Crystal  Symmetry  Case  measured  Method  Remark  Result
Sc2WCoOs4B2  No. 127  -  -  r²SCAN  the magnetic order is undecided  net magnetic moment 0.00 μB per atom
BeB2ON2  No. 156  -  -  r²SCAN  -  density 3.35 g/cm³; cohesive energy 6.56 eV/atom
ZnCrF4  P21/c  -  -  r2SCAN+U  -  density 4.39 g/cm³; energy above competing phases 46 meV/atom
ZnInMoO4  No. 74  -  -  r2SCAN+U  -  bulk modulus 169 GPa
Ir2WTe6  No. 8  -  -  r2SCAN+rVV10  -  formation energy -0.19 eV per atom
CuAl2SbO6  P1  -  -  r2SCAN+rVV10  -  theoretical band gap 0.17 eV
LaBiO2  C2/m  -  -  r2SCAN+rVV10  -  theoretical band gap 0.00 eV
Cr2UO6  No. 162  -  -  r²SCAN  -  largest atomic moment 2.29 μB; magnetisation 0.00 T; lead of parallel spins over the best other order -50 meV per magnetic atom
In2MoO6  No. 15  -  -  r²SCAN  -  density 6.26 g/cm³; energy above competing phases 34 meV/atom; cohesive energy 4.99 eV/atom
ScAsTe  No. 62  -  -  r2SCAN+rVV10  -  shear modulus 50 GPa; Young's modulus 124 GPa
Zr2GeN4  P-4m2  -  -  r²SCAN  -  density 5.92 g/cm³; energy above competing phases 100 meV/atom; cohesive energy 6.08 eV/atom; states at Fermi level 0.21 per eV per atom
aluminium orthophosphate  No. 14  -  AlPO4 (berlinite, P3121): bulk modulus = 36 GPa (single crystal, isothermal, pressure derivative assumed 4, static compression)  r²SCAN  -  bulk modulus 13 GPa
MgVSiO4  No. 62  -  -  r²SCAN  -  net magnetic moment 0.00 μB per atom
Zn3HfPN5  No. 4  -  -  r2SCAN+rVV10  -  formation energy -0.83 eV per atom
MnZn2As2  No. 72  -  -  r²SCAN  -  volume 20.4 Å³ per atom
cobalt monosilicide (12-1)  No. 14  without spin polarization  CoSi (P213): work function = 4.87 eV (polycrystal)  r²SCAN  -  work function 4.88 eV
CrB-type HfAl  Cmcm  -  density = 8.97 g/cm³ (Bf type, powder, directly measured density)  r²SCAN  -  density 9.09 g/cm³; cohesive energy 5.43 eV/atom; states at Fermi level 0.512 per eV per atom
CuHfO3  No. 2  -  -  r²SCAN  -  theoretical band gap 1.52 eV
Pt2WO5  R-3m  -  -  r²SCAN  the magnetic order is undecided  largest atomic moment 0.36 μB; magnetisation 0.07 T; size of the spin polarisation at Fermi level 14 %
In6B  No. 12  -  -  r²SCAN  -  volume 24.0 Å³ per atom
Fe3CoAl6  P4/mmm  -  -  r²SCAN  -  density 5.19 g/cm³; cohesive energy 4.31 eV/atom; states at Fermi level 0.229 per eV per atom
GdIn2O4  No. 8  -  -  r²SCAN  -  density 7.20 g/cm³; energy above competing phases 46 meV/atom; cohesive energy 5.27 eV/atom; states at Fermi level 0.04 per eV per atom
NiScRhO5  No. 14  -  -  HSE06  the magnetic order is undecided  largest atomic moment 0.93 μB; magnetisation 0.30 T
YAg3PdO4  No. 64  -  -  r²SCAN  -  net magnetic moment 0.00 μB per atom
La3MnBi5  No. 193  -  -  r2SCAN+DMFT at 600 K with a fixed double counting  -  magnetic ions' share of the states at the poorer edge of the gap by DMFT, taken as 0 if there is no gap or a wide band sets it 0.00 %; mean lasting moment of the Mn atoms by DMFT 3.72 μB
Mn2CoAl (110)  No. 216  -  -  r²SCAN  -  surface energy 2.11 J/m²
Mn2Au2Te  No. 12  -  -  r2SCAN+rVV10  -  volume 22.1 Å³ per atom
ZrTiVMn3  No. 99  -  -  r²SCAN  -  largest atomic moment 3.43 μB; magnetisation 0.58 T; size of the spin polarisation at Fermi level 32 %
caesium metaphosphate  No. 82  -  -  r2SCAN0  -  theoretical least direct gap 8.13 eV; density 3.82 g/cm³
tantalum(III) nitride  No. 174  -  TaN (P-6m2): bulk modulus = 351 GPa (powder, in situ high-pressure X-ray diffraction)  r²SCAN  -  bulk modulus 342 GPa
zinc aluminum sulfide  No. 227  -  -  r²SCAN  -  formation energy -1.20 eV per atom
Be2AlO2N  No. 160  -  -  r²SCAN  -  bulk modulus 237 GPa